Computed values

PBEsol+D3 run on Ga3Al4P6As [Cm], neutral P-on-Ga antisite (site 2 of 3), 28-atom cell finished: calculated maximum gap around the Fermi energy = 0.719 eV, calculated energy gap between occupied and unoccupied states = 0.000 eV
r2SCAN run on BaLa₂RuO₆ [No. 148] (remark: doubtful) finished: calculated maximum gap around the Fermi energy = 1.188 eV
PBEsol run on Fr₄AuCl₃ [No. 65], Cl_Au×, 32-atom supercell finished: calculated maximum gap around the Fermi energy = 3.273 eV, calculated energy gap between occupied and unoccupied states = 3.273 eV
sX-LDA run on delafossite AgInO2 [R-3m], Fe substituting for In, 1 in 7 (remark: doubtful: the run may have ended in a false, metastable or unconverged electronic or spin state) finished: calculated maximum gap around the Fermi energy = 1.756 eV, calculated energy gap between occupied and unoccupied states = 1.756 eV, total magnetic moment per cell = 1 μ_B, largest on-site spin moment = 1.280 μ_B [experiment: undoped AgInO2 (3-layer polytype, R-3m): band gap = 2.1 eV (powder, diffuse reflectance)]
HSE06 run on chalcopyrite CuBSe₂ [No. 122] finished: calculated maximum gap around the Fermi energy = 2.382 eV, calculated energy gap between occupied and unoccupied states = 2.382 eV
revPBE0 run on Pb₄CdSTe₄ [No. 12], Vac_Te× (next to 3 Cd and 3 Pb), 30-atom supercell (remark: doubtful) finished: calculated maximum gap around the Fermi energy = 0.827 eV
HSE06 run on paratellurite (TeO₂) finished: calculated maximum gap around the Fermi energy = 4.156 eV, calculated energy gap between occupied and unoccupied states = 4.156 eV [experiment: band gap = 3.58 eV (powder, 295 K, diffuse reflectance)]
HSE06 run on Ca₃Al₂P₄ [No. 15], As_P (6-fold site), on 1 of 16 sublattice sites finished: calculated maximum gap around the Fermi energy = 1.916 eV, calculated energy gap between occupied and unoccupied states = 1.916 eV